According to HSE06, trigonal TlTiSbO₆ (P312, trigonal) has a net spin moment of 0.00 μ_B/atom.
At the r2SCAN level, FeCo3Ge (R3m) shows a volume per atom of 11.5 Å3/atom.
At the r2SCAN, Reuss's bound at 300 K level, monoclinic Hf₂Cr₂C₃ (C2/m, monoclinic) shows a r2SCAN Reuss-averaged bulk modulus at 300 K of 180.4 GPa.
At the r2SCAN level, rhombohedral CuCrTe₂ (R3m, rhombohedral) (remark: the magnetic order is undecided) shows a net spin moment of 0.76 μ_B/atom.
According to HSE06, orthorhombic Sc₂HfO₅ (Cmc2₁, orthorhombic) has a maximum directional lattice thermal conductivity κ_lat at T = 300 K (BTE with HSE06 force constants) of 14.23 W/m-K and a HSE06 isotope effect P = κ_pure/κ_nat − 1 on the lattice thermal conductivity at 300 K of 0.24 %.
At the HSE06 level, RbCdScTe3 (Cmcm) shows a calculated band gap Eg of 1.79 eV.
At the r2SCAN level, orthorhombic Nb₄AlC₂ (Cmcm, orthorhombic) shows a mass density of 7.14 g/cm^3, an energy relative to the most stable decomposition products of 46 meV atom⁻¹, a cohesive energy of 6.91 eV per atom and a density of states at the Fermi level of 0.41 per eV per atom.
According to r2SCAN, the (100) facet of orthorhombic Pb₂Sb₂O₇ (lead antimonate) (Ima2, orthorhombic) has a specific surface energy of 0.99 J m⁻².
At the r2SCAN level, monoclinic Y₂MoO₆ (P2/c, monoclinic) (temperature: 300) shows a κL along the highest-κ direction at 300 K (r2SCAN, BTE) of 4.75 W/m-K, a Tr(κL)/3 of the isotopically pure material at 300 K (BTE, r2SCAN functional) of 3.88 W/m-K, a relative weight of four-phonon processes in the scattering of heat-conducting phonons at 300 K (r2SCAN Boltzmann transport) of 4.4 %, a MFP below which phonons contribute 50% of κ_lat at 300 K (r²SCAN, BTE) of 25.4 nm, a κL along a at 300 K (BTE, r2SCAN) of 3.23 W/m-K and a b-axis κl at T = 300 K obtained by solving the BTE with the r²SCAN functional of 4.75 W/m-K.
According to r2SCAN, the (112̄) facet of monoclinic LaAs₂ (lanthanum diarsenide) (P2₁/c, monoclinic) has a specific surface energy of 0.68 J m⁻².
At the HSE06 level, tetragonal Sr₂CuGaO₃S (P4/nmm, tetragonal) (temperature: 300) shows a κL,c (300 K, BTE, HSE06) of 1.69 W/m-K.
At the r2SCAN level, rhombohedral Ni₃Ge₂ (R3̄m, rhombohedral) shows a ΔHf of -0.26 eV per atom.
According to r2SCAN+rVV10, triclinic Ba₂Ti₁₁O₂₄ (P1, triclinic) has a shear modulus of 56 GPa and a Young's modulus E of 147 GPa.
According to r2SCAN, tetragonal Mn₂Ga₃ (P4/m, tetragonal) has a mass density of 7.33 g/cm^3, an energy relative to the most stable decomposition products of 29 meV atom⁻¹, a cohesive energy of 3.17 eV per atom and a density of states at the Fermi level of 0.30 per eV per atom.
At the r2SCAN+rVV10 level, tetragonal ZnBe₃Te₄ (I4̄2m, tetragonal) shows a shear modulus of 37 GPa and a Young's modulus E of 92 GPa.
According to r2SCAN, langasite-type La₃Ga₅SnO₁₄ has a κL along a at 300 K (BTE, r2SCAN) of 1.07 W/m-K, a b-axis κl at T = 300 K obtained by solving the BTE with the r²SCAN functional of 1.07 W/m-K, a c-axis κ_lat at 300 K from first-principles Boltzmann transport (r²SCAN) of 1.58 W/m-K, a MFP below which phonons contribute 50% of κ_lat at 300 K (r²SCAN, BTE) of 1.7 nm, a Tr(κL)/3 of the isotopically pure material at 300 K (BTE, r2SCAN functional) of 1.24 W/m-K and a relative weight of four-phonon processes in the scattering of heat-conducting phonons at 300 K (r2SCAN Boltzmann transport) of 20.0 %.
At the rev-vdW-DF2 level, monoclinic Ta₂Te₃ (C2/m, monoclinic) shows a volume per atom of 26.2 Å3/atom. Measurements on it find a volume of 25.83 Å³/atom (diffraction).
According to r2SCAN, orthorhombic Ti₂VIn (Cmcm, orthorhombic) (remark: the magnetic order is undecided) has a largest site-resolved magnetic moment of 1.98 μB, a Js of 0.31 T, a magnitude of the spin polarisation of the Fermi-level density of states of 48 % and a magnetic energy difference ΔE = E_other − EFM (lowest-energy other order) of -1 meV per magnetic atom.
At the r2SCAN level, orthorhombic ZnAlSbTe (Pmn2₁, orthorhombic) shows a compression modulus of 52 GPa.
According to r2SCAN with the coupling to phonons, ZrVC2 (R-3m) has an electronic heat capacity coefficient calculated with r2SCAN, after any correction for spin-orbit interaction of 7.77 mJ/(mol K²).
According to r2SCAN+rVV10, antifluorite silver telluride has a volume per atom of 24.4 Å3/atom. As measured, Ag2Te (P21/c) has a volume of 22.58 Å³/atom (295 K, diffraction).
According to HSE06+D3, tetragonal In₂SnSe (I4̄2d, tetragonal) has a volume per atom of 31.6 Å3/atom.
According to Meep, on r2SCAN+rVV10, Cu2HgSnTe2S2 (C2) has a 365 nm extinction ratio as a wire-grid polarizer of 23.0 dB and a wire-grid polarizer transmittance at 365 nm of 68 %.
According to RPBE against the same mixture relaxed again, orthorhombic ZrTa₂B₄ (Immm, orthorhombic) (compare: mixture) has a RPBE energy relative to the mixture of competing phases of 22 meV atom⁻¹.
According to the Boltzmann equation for a metal (on r2SCAN's electron-phonon coupling, with PBEsol's spin-orbit correction), Ta4C3 (R3m) has a r2SCAN electron mean free path at 300 K, including any spin-orbit correction of 8.1 nm, an intrinsic (phonon-limited) resistivity ρ at 300 K of 64.16 uOhm cm, a r2SCAN square-wire resistivity ρ (w = 8 nm, T = 300 K, any SOC correction included) of 104.4 uOhm cm, a Drude relaxation time at 300 K (r2SCAN, with any spin-orbit correction) of 22.6 fs, a ρ_max/ρ_min over directions (r2SCAN, SOC-corrected where applicable) of 1.43 and a ρph(300 K) along the best-conducting direction (r2SCAN, SOC-corrected where applicable) of 57.68 uOhm cm. Experiment gives TaC0.75 (alloy, γ, Fm-3m) a resistivity of 110.8 μΩ cm.
According to r2SCAN, monoclinic Hf₂Zr₂C₃ (C2/m, monoclinic) has a mass density of 9.35 g/cm^3, an energy relative to the most stable decomposition products of 20 meV atom⁻¹, a cohesive energy of 7.65 eV per atom and a density of states at the Fermi level of 0.32 per eV per atom.
According to r2SCAN+U, monoclinic Mn₅VO₈ (C2/m, monoclinic) has a volume per atom of 11.6 Å3/atom.
At the r2SCAN level, cubic SiS₂ (silicon disulfide) (Fd3̄m, cubic) shows a mass density of 2.90 g/cm^3, an energy relative to the most stable decomposition products of 167 meV atom⁻¹ and a cohesive energy of 4.12 eV per atom. Experimentally, SiS2 (Ibam) has a density of 2020 kg/m³ (298 K) and a cohesive energy of 4.21 eV per atom (heats of formation).
At the r2SCAN level, CrB-type vanadium monoboride (Cmcm, orthorhombic) shows a net spin moment of 0.00 μ_B/atom.
At the Ziman's formula (on r2SCAN's electron-phonon coupling, with PBEsol's spin-orbit correction) level, cubic Sc₃HfN₄ (Pm3̄m, cubic) shows a d ln ρe-ph/dT at T = 300 K (r2SCAN, SOC-corrected where applicable) of 0.515 % per K.
At the r2SCAN, from the Fermi surface level, cubic Y₄NiAg (F4̄3m, cubic) shows a mean intraband plasma frequency of 1.00 eV.
At the r2SCAN level, 211 MAX phase vanadium aluminum carbide shows a ratio of the two largest principal plasma energies (smaller/larger) of 1, a total solar absorptance of a smooth, flat surface of 49 %, a T_vis (daylight, 10 nm thick film) of 26 %, a plasmonic quality factor −ε1/ε2 at 633 nm of 0.00, an optical reflectivity at a wavelength of 633 nm of 41 % and a difference in reflectivity between polarization directions at a wavelength of 633 nm of 10 points.